formula; symmetry; system; lab value; method; result
Zn₃SeS₂; #144; -; -; HSE06; "computed min. direct gap 3.01 eV; computed band gap with SOC 2.95 eV"
In₂GeS₅; #59; -; -; r²SCAN+rVV10; cell volume per atom 22 Å3/atom
TlAlTe2; I-42d; -; -; r²SCAN; "density 5.77 g/cc; decomposition energy (negative if stable) 67 meV per atom; cohesive energy 3.05 eV/atom"
Ba₄CaScRuMoO₁₂; #59; -; -; r²SCAN+U+rVV10; "stabilisation energy of spiral magnetic order with respect to the lowest-energy collinear order 2.9 meV per magnetic atom; twist rate of the spin spiral 194 ° per nm; spin-spiral wavelength λ 19 Å; deviation from collinearity of the nearest mutually rotated spins in the spin spiral 67 °"
Li₃BiO₄; #136; -; -; r²SCAN; "density 6.06 g/cc; decomposition energy (negative if stable) -39 meV per atom; cohesive energy 3.96 eV/atom"
GeRuSiO₆; #14; -; -; r²SCAN; cell volume per atom 12 Å3/atom
CsNdHgPo₃; #63; -; -; r²SCAN+rVV10; cell volume per atom 40 Å3/atom
Al₂SiO₅; #136; -; Al2SiO5 (P-1): volume 9.17 Å³/atom (298 K, diffraction); r²SCAN; cell volume per atom 14 Å3/atom
SrIn₂GeO₆; #2; -; -; the learned potential PET-MAD, at its own relaxed structure and not DFT's; "mean atomic volume of the MLFF-optimized structure 14.44 Å3/atom; MLIP formation energy (MLIP-relaxed structures) -2.110 eV/atom; ΔE_MLIP vs. competing phases (all phases MLIP-relaxed) 102 meV per atom"
Sc₂SiTe₅; #1; -; -; r²SCAN+rVV10; cell volume per atom 31 Å3/atom
Sc₄C₃; #139; -; -; r²SCAN; "density 3.49 g/cc; decomposition energy (negative if stable) 154 meV per atom; cohesive energy 6.05 eV/atom; electronic density of states at the Fermi level N(EF) 0.39 per eV per atom"
Li10MnO6; Pc; -; -; r²SCAN+U; magnetic moment 0.0 μ_B/atom
Li5MgNi2ScIrO10; C2; -; -; r²SCAN; "density 5.30 g/cc; decomposition energy (negative if stable) 55 meV per atom; cohesive energy 4.91 eV/atom"
Mn3CoIr4; P-3m1; -; -; r²SCAN; cell volume per atom 14 Å3/atom
ZrVSbO₇; #9; -; -; r²SCAN+rVV10; formation enthalpy -2.5 eV/atom
CuPt2ScO6; P-1; -; -; r²SCAN; cell volume per atom 11 Å3/atom
CaLuCo₂C₂; #115; -; -; r²SCAN; cell volume per atom 15 Å3/atom
Ti4GaN2; Cmcm; -; -; r²SCAN; magnetic moment 0.0 μ_B/atom
CoPd₁₁Si₄; #6; double counting: fixed, bands: pbesol, kelvin: 600; -; PBEsol+DMFT at 600 K with a fixed double counting; magnetic-ion contribution to the states at the poorer edge of the DMFT gap (0 if there is no gap or a wide band sets it) 0.00 %
Ti2Nb7MoTe16; P-6m2; -; -; r²SCAN; formation enthalpy -0.6 eV/atom
InSn₂Bi; #59; -; -; r²SCAN+rVV10; K0 40 GPa
Cr₂Cu₅Ga₃; #11; -; -; r²SCAN; cell volume per atom 13 Å3/atom
Ca₄ZrSi₄O₁₄·5H₂O; #1; -; -; r²SCAN+rVV10; K0 86 GPa
PmP₂O₆Br; #4; -; -; r²SCAN+rVV10; cell volume per atom 15 Å3/atom